DFT results

| compound | space group | lab value | method | formation energy [eV/atom] |
|---|---|---|---|---|
| PbCl2-type BaBr$_2$ | - | formation enthalpy -758 kJ/mol (PbCl2 type) | HSE06 hybrid DFT | -2.45 |
| orthorhombic Eu1 Ga2 Se4 | No. 70 | - | PBE0 | -1.22 |
| orthorhombic Al1 Pd2 | No. 62 | - | optB88-vdW | -0.83 |
| tetragonal As2 Na2 O1 Ti2 | No. 139 | - | rVV10 | -1.28 |
| tetragonal Rh1 Sn2 | No. 140 | - | PET-MAD (a learned potential that was trained on r2SCAN), at its own relaxed structure and not DFT's | -0.35 |
| Nowotny–Juza LiCdP | - | - | HSE06 hybrid DFT | -0.55 |
| SbF3 | Ama2 | formation enthalpy -907 kJ/mol | SCAN | -2.43 |
| LuIr2 | Fd-3m | - | MACE-MPA-0 (a learned potential that was trained on PBE), at its own relaxed structure and not DFT's | -0.84 |
| La2ZrS5 | Pnma | - | RPBE | -1.91 |
| monazite SmPO$_4$ | - | formation enthalpy -1966 kJ/mol (monazite, powder, 298.15 K, high temperature drop solution calorimetry) | r2SCAN meta-GGA | -3.27 |
| γ′-Fe$_4$N | - | formation enthalpy -2.5 kcal/mol (298 K) | r2SCAN+D3 | -0.07 |
| orthorhombic YFeO$_3$ | No. 62 | - | vdW-DF3-opt2 | -2.65 |
| orthorhombic Ba1 Co1 F4 | No. 36 | - | PBE0 | -3.31 |
| tetragonal Au2 Ti1 | No. 139 | - | rVV10 | -0.41 |
| monoclinic Ba1 O11 Ti5 | No. 14 | - | r2SCAN+D4 | -3.42 |
| orthorhombic Br1 S1 Sb1 | No. 62 | - | BEEF-vdW | -0.47 |
| rhombohedral Cr2 O12 S3 | No. 148 | formation enthalpy -2949.7 kJ/mol (298 K) | PBE+U | -1.88 |
| delta-AuSn | P63/mmc | formation enthalpy -30.1 kJ/mol (NiAs type, 298 K) | PET-OMat (a learned potential that was trained on PBE), at its own relaxed structure and not DFT's | -0.21 |
| orthorhombic CuGeO$_3$ | - | - | revPBE+D3 | -1.05 |
| spinel ZnCr$_2$Se$_4$ | - | - | PBE+U | -0.66 |
| PrAlO3 | R-3c | - | PBE+D3 | -3.32 |
| trigonal Cs3 I9 Sb2 | No. 164 | - | HSE06 hybrid DFT | -0.99 |
| B33 HfPt | - | formation enthalpy -226 kJ/mol (experimental value quoted from Gachon et al.) | OFR2 | -1.18 |
| orthorhombic Cs2 Hg1 Se8 Sn3 | No. 19 | - | optB88-vdW | -0.61 |
| NaCl-type SrTe | - | - | vdW-DF-cx | -1.79 |
| B4C | Cm | B4C (R-3m): formation enthalpy -17.1 kcal/mol (298 K) | DFT (PBEsol) | -0.10 |
| calcite-type VBO$_3$ | - | - | SCAN | -2.69 |
| orthorhombic Cr1 K2 O4 | No. 62 | formation enthalpy -333.4 kcal/mol, or -2.065 eV/atom (291 K) | optB86b-vdW | -2.19 |
| fluorite-type LuH$_2$ | - | formation enthalpy -0.719 eV/atom | PBE0 | -0.72 |
| orthorhombic I3 Pb1 Tl1 | No. 63 | - | rVV10 | -0.65 |
| A15 Cr$_3$Ir | - | - | HSEsol | 0.10 |
| orthorhombic LaScO$_3$ | - | - | revPBE | -3.35 |